Calculated properties

compound, space group, system, method, remark, result, experiment
GaBAsSb, Immm, -, PET-OMAD-S (machine-learned potential), -, lowest optical phonon at the zone centre (negative if imaginary) -289.9 cm⁻¹, -
rock-salt TaC, "Fm-3m, cubic", -, optB86b-vdW, -, density of states within about 0.2 eV of the Fermi level 0.320 states/eV per atom; mean Fermi velocity 9.431 10⁵ m/s; shear modulus (Hill average) 222.9 GPa; Young's modulus (Hill average) 547.4 GPa; elastic constant C11 748.5 GPa; elastic constant C12 128.2 GPa, "shear modulus 216 GPa (room-temperature experiment of Brown et al. 1966), Young's modulus 560 GPa, C11 595 GPa (B1, single crystal, ultrasonics), C12 150 GPa (B1, single crystal, neutron data)"
TiZnO3, "C2/m, monoclinic", -, DFT-PBEsol, -, lowest optical phonon at the zone centre (negative if imaginary) 95.39 cm⁻¹, -
cubic spinel Ga2ZnO4, -, -, PBEsol+D3, -, volume 10.4 Å³/atom, -
wurtzite SiC, -, starting from the wurtzite structure, DFT-PBE, -, volume 10.6 Å³/atom, volume 10.34 Å³/atom (diffraction)
CrHfN, "Cmmm, orthorhombic", -, MACE-MPA-0 (machine-learned potential), -, formation energy -0.87 eV/atom, -
Zr2CN, "R-3m, rhombohedral", "(0001) in-plane biaxial strain of +1.5%, no out-of-plane cell relaxation", DFT-PBEsol, -, calculated band gap 0.00 eV, -
Ga2AlAsSb2, P3m1, -, DFT (r2SCAN), -, bulk modulus 60 GPa, -
TaTe2, "Pa-3, cubic", -, DFT (LDA), -, volume 25.8 Å³/atom, TaTe2 (C2/m): volume 26.32 Å³/atom (diffraction)
NbSeF2, P4/mmm, on the lattice of NbSF2, DFT-PBEsol, -, mean distance to the nearest neighbour 2.104 Å; mean distance from the Se site to its 2 nearest neighbours 2.339 Å, -
GeBi4Te7, "P-3m1, trigonal", -, PBE0, -, calculated smallest direct gap 1.295 eV, band gap 0.21 eV (electrical resistivity)
SnSi2C3, "Cm, monoclinic", -, PET-OMat-S (machine-learned potential), without LO-TO splitting, highest zone-center phonon frequency 856 cm-1, -
PNbS5, "Pm, monoclinic", -, DFT-PBE, -, mean distance from the P site to its 6 nearest neighbours 2.543 Å, -
PtSn3Se8, "P-3m1, trigonal", -, PET-OMat-S (machine-learned potential), doubtful: it includes the strain energy of another functional's geometry, formation energy -0.34 eV/atom, -
LuGa2AlSe6, R3, -, DFT-PBEsol, -, mean electron effective mass 0.10 m_e, -
SrPdO2, P4/mmm, -, DFT-PBE, -, formation energy -1.59 eV/atom, -